Calculated properties

1. CoAl2 (P4/mmm), Si substituting for Al, 1 in 16: r²SCAN unit cell dimension a 4.067 Å, c-axis length 2.626 Å, doped-site bond distance d$_{avg}$, averaged over the 10 nearest neighbours 2.606 Å, atomic volume change ΔΩ/Ω$_0$ -1.004 %
2. Y$_6$P$_3$TeSe$_2$ (P-1, no. 2), $\mathrm{As_{P}}$ (site 2 of 2), substituted fraction x = 1/9: r²SCAN unit cell dimension a 4.067 Å, b-axis length 8.278 Å, c-axis length 9.221 Å, doped-site bond distance d$_{avg}$, averaged over the 6 nearest neighbours 2.860 Å, atomic volume change ΔΩ/Ω$_0$ 0.437 %
3. Mg3Y3CuZnAl (P-6), Sc substituting for Y, 1 in 9: r²SCAN unit cell dimension a 7.482 Å, c-axis length 4.133 Å, doped-site bond distance d$_{avg}$, averaged over the 11 nearest neighbours 3.176 Å, atomic volume change ΔΩ/Ω$_0$ -1.438 %
4. PbCdZn$_2$Se$_4$ (I-4, no. 82), $\mathrm{Li_{Pb}}$, substituted fraction x = 1/4: r²SCAN unit cell dimension a 6.054 Å, c-axis length 11.68 Å, doped-site bond distance d$_{avg}$, averaged over the 4 nearest neighbours 2.582 Å, atomic volume change ΔΩ/Ω$_0$ -3.616 %
5. Ba$_2$SI$_2$ (C2/m, no. 12): HSE06+D3 unit cell dimension a 4.761 Å, c-axis length 33.02 Å, density ρ 4.308 g/cm^3, mean distance to the closest neighbouring atom 3.312 Å, Ba–neighbour distance averaged over the 6 closest atoms 3.326 Å
6. LiSr4B3N6 (Im-3m), La substituting for Sr, 1 in 16: r²SCAN unit cell dimension a 7.462 Å, doped-site bond distance d$_{avg}$, averaged over the 6 nearest neighbours 2.600 Å, atomic volume change ΔΩ/Ω$_0$ 0.667 %
7. titanium trialuminide (I4/mmm, no. 139), $\mathrm{Ta_{Al}}$ (site 5 of 5), 4.17% Ta-doped: r²SCAN unit cell dimension a 3.877 Å, c-axis length 33.53 Å, doped-site bond distance d$_{avg}$, averaged over the 12 nearest neighbours 2.818 Å, atomic volume change ΔΩ/Ω$_0$ 0.994 %
8. Pt2SnSb3 (Pm), Pb substituting for Sb (site 3 of 3), 4.17% Pb: r²SCAN unit cell dimension a 5.375 Å, b-axis length 3.997 Å, c-axis length 6.627 Å, doped-site bond distance d$_{avg}$, averaged over the 4 nearest neighbours 2.806 Å, atomic volume change ΔΩ/Ω$_0$ 0.262 %
9. La$_2$MnRh$_3$Sb$_4$ (P-4m2, no. 115): GGA-PBEsol unit cell dimension a 4.508 Å, c-axis length 10.54 Å
10. LuIrAl (P-62m, no. 189): r²SCAN unit cell dimension a 6.925 Å, c-axis length 3.951 Å
11. CuGe$_3$As$_4$ (Pmn2$_1$, no. 31), $\mathrm{Sb_{As}}$ (site 1 of 3), substituted fraction x = 1/16: r²SCAN (remark: doubtful: the k-mesh, or the interpolation on it, may be too coarse) unit cell dimension a 8.419 Å, b-axis length 6.696 Å, c-axis length 6.483 Å
12. Sr$_2$PtNiO$_6$ (R-3, no. 148): r²SCAN unit cell dimension a 5.563 Å, c-axis length 13.07 Å, density ρ 7.464 g/cm^3, mean distance to the closest neighbouring atom 2.038 Å, separation of the closest pair of atoms 1.930 Å
13. B2 NiMn, $\mathrm{Bi_{Ni}}$, 6.25% Bi-doped: GGA-PBEsol unit cell dimension a 2.901 Å, doped-site bond distance d$_{avg}$, averaged over the 8 nearest neighbours 2.648 Å, atomic volume change ΔΩ/Ω$_0$ 3.441 %
14. Cd$_5$HgS$_3$Se$_3$ (P3m1, no. 156), $\mathrm{Zn_{Hg}}$, substituted fraction x = 1/4: r²SCAN unit cell dimension a 4.241 Å, c-axis length 20.73 Å, doped-site bond distance d$_{avg}$, averaged over the 4 nearest neighbours 2.471 Å, atomic volume change ΔΩ/Ω$_0$ -1.094 %
15. Nb$_3$TeCl$_7$, 2D form: r²SCAN unit cell dimension a 6.935 Å, thickness excluding van der Waals radii 3.706 Å
16. MoRuNi (P21/m): r²SCAN unit cell dimension a 4.604 Å, b-axis length 4.243 Å, c-axis length 4.634 Å, density ρ 10.74 g/cm^3, mean distance to the closest neighbouring atom 2.565 Å, lattice angle β of the conventional cell 119.1 deg
17. Hf$_2$RuRh (Fm-3m, no. 225), $\mathrm{Fe_{Rh}}$, substituted fraction x = 1/8: r²SCAN unit cell dimension a 6.474 Å, doped-site bond distance d$_{avg}$, averaged over the 8 nearest neighbours 2.768 Å, atomic volume change ΔΩ/Ω$_0$ -0.414 %
18. RuAl$_6$ (Cmcm, no. 63), $\mathrm{Co_{Ru}}$, substituted fraction x = 1/4: r²SCAN unit cell dimension a 7.419 Å, b-axis length 6.499 Å, c-axis length 8.887 Å, doped-site bond distance d$_{avg}$, averaged over the 10 nearest neighbours 2.533 Å, atomic volume change ΔΩ/Ω$_0$ -1.384 %
19. La2Pd2Pb (P4/mbm): r²SCAN unit cell dimension a 8.038 Å, c-axis length 3.917 Å [observed: a = 7.951, c = 3.934 Å (diffraction)]
20. Hf$_2$N$_2$Se (P6$_3$/mmc, no. 194): HSE unit cell dimension a 3.615 Å, c-axis length 13.17 Å
21. Li$_2$SrAsH (Cmcm, no. 63): GGA-PBEsol unit cell dimension a 4.208 Å, b-axis length 11.05 Å, c-axis length 7.215 Å, density ρ 3.514 g/cm^3, mean distance to the closest neighbouring atom 2.216 Å, As–neighbour distance averaged over the 6 closest atoms 2.577 Å
22. chalcopyrite CdSiAs2 (I-42d), Ru substituting for Si, 1 in 8: r²SCAN unit cell dimension a 5.914 Å, c-axis length 10.98 Å, doped-site bond distance d$_{avg}$, averaged over the 4 nearest neighbours 2.353 Å, atomic volume change ΔΩ/Ω$_0$ 0.140 %
23. GaAl$_3$PSb$_3$ (Pm, no. 6): r²SCAN unit cell dimension a 6.954 Å, b-axis length 4.218 Å, c-axis length 7.309 Å
24. Sn3Ge5Se2Te6 (Cm), Sb substituting for Te (site 1 of 6), 1 in 18: r²SCAN unit cell dimension a 7.939 Å, b-axis length 4.202 Å, c-axis length 27.67 Å, doped-site bond distance d$_{avg}$, averaged over the 6 nearest neighbours 3.082 Å, atomic volume change ΔΩ/Ω$_0$ -0.221 %